DFT results

compound  symmetry  case  method  remark  result  experiment
ordered Sn0.5Ge0.5  P63mc, No. 186  +0.8% uniaxial strain along [11-20]  LDA  without LO-TO splitting  top zone-centre optical mode 239 cm^-1  -
ordered PbS0.5Te0.5  Pmm2, No. 25  -1.5% biaxial strain in the (100) plane  PBEsol  -  calculated direct band gap 0.228 eV  -
B1 ScP  -  -  PBE  without LO-TO splitting  top zone-centre optical mode 302 cm^-1  -
V3Mn  Cmmm, No. 65  -  PBE  -  volume 12.6 Å³/atom  -
KYSi2O6  I-42m, No. 121  -  MACE-MPA-0+D3(BJ) (machine-learned potential)  -  C44 222.1 GPa; Poisson's ratio (Hill) 0.214; polycrystalline longitudinal sound velocity 9.457 km s⁻¹; polycrystalline shear wave velocity 5.702 km s⁻¹; Debye characteristic temperature from elastic data 889.6 K  -
ferroelectric LiNbO3  R3c  -  r2SCAN  without LO-TO splitting  top zone-centre optical mode 889 cm^-1  LiNbO3 (R-3): highest zone-centre phonon = 738 cm⁻¹ (powder, Raman scattering)
C54-TiSi2  -  at 1.5 GPa  PBE  -  density of states within about 0.2 eV of the Fermi energy 0.365 states/eV per atom  -
ordered AlSe0.5S0.5  -  freestanding sheet  r2SCAN  -  ionization energy 6.18 eV  -
ordered In0.4Ga0.6As  I-4m2, No. 119  +2.25% uniaxial strain along [110], other dimensions held  PBEsol  -  E_strained − E_unstrained 3.559 meV/atom; σ (uniaxial, tension positive) 2.035 GPa  -
DyOCl  Cmme, No. 67  -  PBE  -  net magnetization 0.00 μ_B/atom  DyOCl (tetragonal PbFCl-type, P4/nmm): saturation moment per atom = 3.067 μB (single crystal, in a saturating field, along a, 2 K, magnetometry)
NiFe  C2/m, No. 12  -  LDA  -  net magnetization 1.63 μ_B/atom  NiFe (alloy, Fm-3m): saturation moment per atom = 1.64 μB (magnetic induction)
ZnSe  P3m1, No. 156  on the lattice of ZnS  PBE  -  average electron effective mass 0.12 m_e  unstrained ZnSe (zincblende, F-43m): electron mass = 0.17 m_e (300 K, density-of-states)